formula & symmetry & case & experimental value & method & remark & magnetic moment [μB per atom] \\
\hline
CoPd & P-6m2 & - & CoPd (alloy, Fm-3m): saturation moment per atom 1.165 μB (magnetic induction) & r2SCAN meta-GGA & - & 1.15 \\
MnHfO3 & R3c & - & - & DFT (PBE) & not the ground state & 1.00 \\
Nd2BiO2 & I4/mmm & - & - & DFT (PBEsol) & - & 1.23 \\
gamma-nickel & - & -0.75% [110] uniaxial strain & unstrained Ni (fcc, Fm-3m): saturation moment per atom 0.6 μB & RPBE & - & 0.66 \\
MnAsP₄ & Pna2₁ & - & - & DFT (PBE) & - & 0.00 \\
NaLiFe2F6 & Amm2 & -1% uniaxial strain along [100] & - & DFT (PBEsol) & - & 0.80 \\
yttrium iron oxide Y₂FeO₄ & I4/mmm & P = 4 GPa & - & DFT (PBEsol) & - & 0.39 \\
KFeF3 & Pm-3m & - & - & DFT (PBE) & - & 0.80 \\
vanadium niobium oxide VNbO₄ & Cmmm & +1% isotropic strain within the (100) plane & - & DFT (PBE) & - & 0.32 \\
molybdenum nickel carbide Mo₆Ni₁₁C₅ & C2/m & - & - & DFT (PBE) & - & 0.00 \\
intermetallic Ti₂Rh₃Co₃ & P4̄m2 & +1.5% biaxial strain in (001), no Poisson relaxation & - & DFT (PBE) & - & 0.34 \\
intermetallic CoNiIn & P3m1 & +3% isotropic strain within the (0001) plane & - & DFT (PBE) & - & 0.42 \\
intermetallic Fe₆CoNi & Amm2 & - & - & SCAN & - & 2.37 \\
CoNi3V8 & Pm-3m & - & - & AM05 & - & 0.01 \\
IrRhCo2 & R-3m & +0.75% shear strain between [0001] and [1-100] & - & DFT (PBEsol) & - & 0.99 \\
intermetallic CoTi & Pm3̄m & - & - & LAK & doubtful & 0.44 \\